Computed values

2H-SiC (P6₃mc, #186) by MN15-L => calculated widest band gap in the vicinity of the Fermi level 2.518 eV, calculated HOMO-LUMO gap 2.518 eV [observed: band gap 3.2 eV (2H)]
tetragonal VNi₂Zn (P4/mmm, #123) by r2SCAN+rVV10 => formation energy from the elements -0.23 eV atom⁻¹
orthorhombic Au₄Pd₃ (Immm, #71) by GGA-PBEsol => density of states N(E) averaged over approximately EF ± 0.4 eV 0.699 states/eV per atom, Voigt–Reuss–Hill shear modulus 49.29 GPa, Hill-averaged Young's modulus 136.0 GPa, maximum phonon frequency at Γ (simulation cell) 187.7 cm-1, Hill-averaged Poisson ratio 0.380, longitudinal wave speed cL in a polycrystal 3.921 km/s
trigonal Hf₂NbS₃Te₃ (P3m1, #156), Bi on the Nb site, 1 in 4 by r2SCAN+D3(BJ) => substitutional energy 2.08 eV
tetragonal GaAl₂AsSb₂(1 0 0) surface (I4̄m2, #119), 10.6 Å film by HISS => calculated energy gap 1.23 eV
trigonal Sc₃HfSn₂C₂ (P3m1, #156), neutral vacancy on the Sc sublattice (site 3 of 3), 32-atom cell, from the pure elements by r²SCAN (remark: doubtful) => formation energy E_f 5.11 eV
rhombohedral Ge₅Si₄C (R3m, #160) by PET-OMat-S (machine-learned potential) (remark: without LO-TO splitting) => highest phonon wavenumber at q = 0 (without LO–TO splitting) 607 cm-1
Ir₂Ni, (001) surface slab, about 12 Å thick ({110} on the underlying cubic axes), with Pd for the outermost Ir by HSE06 => electron work function 4.01 eV
trigonal ZrNb₂WN₄ (P3m1, #156) by GGA-PBEsol => formation energy from the elements -1.15 eV atom⁻¹
tetragonal KNaTl₂Cl₈ (I4̄, #82) by GGA-PBEsol => average electron effective mass 0.52 mₑ
monoclinic Cu₂HgGeSTe₃(0 1 0) surface (Cm, #8), 8.5 Å film by HSE06 => calculated minimum direct band gap 1.683 eV
monoclinic Al₂Ge₂O₇ (C2/c, #15) by LDA => volume 11.1 Å³/atom [observed: volume 11.39 Å³/atom (diffraction)]
HfZrFe4 (F-43m), Mn substituting for Fe, 1 in 16 by v2-sregTM => density of states N(E) averaged over approximately EF ± 0.4 eV 0.734 states/eV per atom, degree of spin polarisation around EF -2.64 %, total magnetic moment per cell 24.98 μB, maximum local spin moment 1.969 μB
trigonal RbMoTeO₆ (P312, #149) by TM => calculated energy gap 0.00 eV
La4Ag3Sn (I4/mmm), (100) surface, 8.1 Å film by r2SCAN+SOC => density of states N(E) averaged over approximately EF ± 0.2 eV 0.980 states/eV per atom
monoclinic GaAlSSe₂ (Cc, #9), neutral Al antisite on the Ga site, 30-atom cell, from the pure elements by r2SCAN+D3(BJ) (remark: doubtful: it includes the strain energy of another functional's geometry) => formation energy E_f -0.83 eV
monoclinic CoCu₅Al₄ (C2/m, #12) by GGA-PBEsol => volume 13.1 Å³/atom
hexagonal Mg₁₄ZnGa (P6̄m2, #187), neutral Zn interstitial, 48-atom cell, from the pure elements by HSE06 (remark: doubtful: it includes the strain energy of another functional's geometry) => formation energy E_f 1.07 eV
W3MoC4 (P-6m2) by r2SCAN+SOC (remark: doubtful: it includes the strain energy of another functional's geometry) => formation energy from the elements -0.21 eV atom⁻¹
CaPtAl2, (11-20) film, about 9 Å thick (on the ordered crystal's own axes) by GGA-PBEsol => electron work function 3.88 eV
cubic Sc₃GaN (Pm3̄m, #221), neutral Ga antisite on the N site, 35-atom cell, from the pure elements by BEEF-vdW (remark: doubtful: it includes the strain energy of another functional's geometry) => formation energy E_f 7.88 eV
hexagonal MgGdAg(101̄0) surface (P6̄2m, #189), 13.2 Å film by HSE06 (remark: not the ground state) => density of states N(E) averaged over approximately EF ± 0.2 eV 0.658 states/eV per atom, degree of spin polarisation around EF 26.51 %
monoclinic TaMo₃Se₇Te (Cm, #8), neutral vacancy on the Mo sublattice (next to 6 Se), 24-atom cell by r2SCAN+rVV10 => density of states N(E) averaged over approximately EF ± 0.4 eV 0.294 states/eV per atom
monoclinic NiSn₆Bi(1 1 0) surface (C2/m, #12), 10.3 Å film by SG4 => electron work function 4.07 eV
Th3P4-type Zr₃N₄, Pb on the Zr site, 1 in 12 by r2SCAN+rVV10+SOC => substitutional energy 7.95 eV
SnTeS4 (Pmn21) by rVV10 => directional harmonic mean hole mass ⟨1/mh*⟩⁻¹ 0.747 mₑ
Zr5Ga3O (P63/mcm) by SOGGA => density of states N(E) averaged over approximately EF ± 0.4 eV 0.624 states/eV per atom
monoclinic SbSeCl (C2/m, #12) by PET-MAD-S 1.6+D3(BJ) (machine-learned potential) => formation energy from the elements -0.65 eV atom⁻¹
orthorhombic VPd₅(1 0 0) surface (Cmmm, #65), 3.8 Å film by optPBE-vdW => density of states N(E) averaged over approximately EF ± 0.2 eV 1.070 states/eV per atom, degree of spin polarisation around EF 50.99 %, maximum local spin moment 0.931 μB
hexagonal ZrNbRuC (P6̄m2, #187), Ta on the Nb site, 1 in 8 by r²SCAN => density of states N(E) averaged over approximately EF ± 0.4 eV 0.593 states/eV per atom
Sc3AsTe3 (P21/m) by r²SCAN => density of states N(E) averaged over approximately EF ± 0.4 eV 0.162 states/eV per atom
rhombohedral IrRh₂Ni₂Al₅ (R3m, #160), Si on the Al site (next to 1 Ir, 1 Ni and 6 Rh), 5% Si by GGA-PBEsol => density of states N(E) averaged over approximately EF ± 0.4 eV 0.399 states/eV per atom